First-principles data

* Ti2CuAl5 in P4/mmm: GGA-PBEsol formation energy from the elements -0.41 eV per atom
* TiVB2 in Amm2: r²SCAN formation energy from the elements -0.89 eV per atom
* ordered Ga2Te1.75Se1.25 in P1: r2SCAN+rVV10 formation energy from the elements -0.50 eV per atom
* antimony chloride oxide (SbOCl) in I4_1/a: r2SCAN+rVV10 formation energy from the elements -1.24 eV per atom [measured: SbOCl (P21/c): formation enthalpy -374 kJ/mol (single crystal, 298 K)]
* arsenopyrite (iron arsenide sulfide): r2SCAN+rVV10 formation energy from the elements -0.41 eV per atom
* HgGa2Ge2Si4Se2 in P-3m1: r2SCAN+rVV10 formation energy from the elements -0.21 eV per atom
* antimony telluride iodide (SbTeI) in R-3: HSE06+D3 formation energy from the elements -0.17 eV per atom [measured: SbTeI (C2/m): formation enthalpy -55.9 kJ/mol (at 298 K, by electromotive force measurements)]
* thorium(II) chloride (ThCl2) in P6_3/mmc: optB86b-vdW formation energy from the elements -1.94 eV per atom
* ruthenium(IV) sulfide (RuS2) in Pnnm: r²SCAN formation energy from the elements -0.67 eV per atom [measured: RuS2 (Pa-3): formation enthalpy -49.2 kcal/mol (298 K)]
* PdPt2Ga6 in P-3m1: r²SCAN formation energy from the elements -0.56 eV per atom
* Cu2GeO3 in C2/m: HSE06 formation energy from the elements -1.02 eV per atom
* Al3Ge10P3 in Pmm2: r2SCAN+rVV10 formation energy from the elements -0.22 eV per atom
* InS in R3m: HSE06+D3 formation energy from the elements -0.63 eV per atom [measured: InS (Pnnm): formation enthalpy -138.1 kJ/mol, or -0.7157 eV/atom (298.15 K)]
* tetraphosphorus triselenide (P4Se3) in R3m: rev-vdW-DF2 formation energy from the elements 0.00 eV per atom
* C14 Laves phase KAu2 in P63/mmc: r²SCAN formation energy from the elements -0.34 eV per atom
* Ru2IrZnSi2 in P-3m1: r²SCAN formation energy from the elements -0.56 eV per atom